First-principles data

In2GaP2As (I-4m2) / HSE06@PBE / theoretical smallest direct gap 1.131 eV
PbCl2 (lead dichloride) (Fm-3m) / TASK / theoretical smallest direct gap 5.732 eV; vs experiment: PbCl2 (Pnma): band gap = 4.86 eV (probably a direct gap, at an unstated temperature, from optical spectra, on microcrystals embedded in NaCl)